DFT results

Crystal; Symmetry; Method; Volume [Å³ per atom]; measured
monoclinic PbGeSi; #8; MACE-MPA-0 (machine-learned potential); 27.6; -
tetragonal ordered Sn0.25Si0.25Ge0.5; #115; LDA; 24.0; -
monoclinic Ta4Nb2CN5; #6; GGA-PBEsol; 11.4; -
orthorhombic KNbO3; -; r²SCAN; 13.0; volume = 12.94 Å³/atom (diffraction)